Calculated properties

crystal & space group & case & theory & result & measured \\
\hline
Rb2PbMgBr6 & #123 & under 1.5 GPa & PBE & a 5.660 Å; unit cell dimension c 11.00 Å; density ρ 4.156 g/cm3; average distance from each atom to its closest neighbor 2.931 Å; average Mg-site bond length (2 nearest neighbors) 2.534 Å & - \\
tetragonal HfO2 & - & +1.5% axial strain in the [001] direction & PBEsol & a 3.547 Å; unit cell dimension c 5.208 Å; density ρ 10.67 g/cm3; average distance from each atom to its closest neighbor 2.051 Å; minimum distance from Hf to its nearest neighbors 2.051 Å; longest Hf–X distance (X = first-shell neighbor) 2.051 Å & unstrained HfO2 (tetragonal, P42/nmc): density 10 g/cm³ (high-temperature form) \\
IrNi2Si6 & #139 & under 4.5 GPa & PBEsol & a 3.845 Å; unit cell dimension c 16.31 Å; density ρ 6.584 g/cm3; average distance from each atom to its closest neighbor 2.335 Å; average Ir-site bond length (8 nearest neighbors) 2.419 Å & - \\
WMoS2Se2 & P-6m2 & +1% biaxial strain in the (0001) plane & PBE+D3(BJ) & a 3.247 Å; unit cell dimension c 12.37 Å; density ρ 7.381 g/cm3; average distance from each atom to its closest neighbor 2.476 Å; minimum distance from Mo to its nearest neighbors 2.422 Å; longest Mo–X distance (X = first-shell neighbor) 2.422 Å & - \\
hexagonal La2O3 & #164 & (0001) plane strained biaxially by +0.8% & r2SCAN & a 3.962 Å; unit cell dimension c 6.057 Å; density ρ 6.569 g/cm3; average distance from each atom to its closest neighbor 2.448 Å; minimum distance from La to its nearest neighbors 2.377 Å; longest La–X distance (X = first-shell neighbor) 2.730 Å & unstrained La2O3 (P-3m1): a = 3.93, c = 6.139 Å (powder X-ray diffraction); unstrained La2O3 (hexagonal, P-3m1): density 6.51 g/cm³ (X-ray) \\
AlBN2 & Amm2 & at 0.5 GPa & rVV10 & a 6.476 Å; lattice parameter b 2.787 Å; unit cell dimension c 15.01 Å; density ρ 2.421 g/cm3; average distance from each atom to its closest neighbor 1.563 Å; minimum distance from N to its nearest neighbors 1.387 Å & - \\
Tb5Fe4Sb4 & #160 & - & PBE & a 4.527 Å; unit cell dimension c 49.55 Å & - \\
KMnS2 & #15 & -0.8% axial strain in the [100] direction & PBE & a 7.060 Å; lattice parameter b 11.53 Å; unit cell dimension c 5.244 Å; density ρ 2.650 g/cm3; average distance from each atom to its closest neighbor 2.471 Å; minimum distance from K to its nearest neighbors 3.339 Å & - \\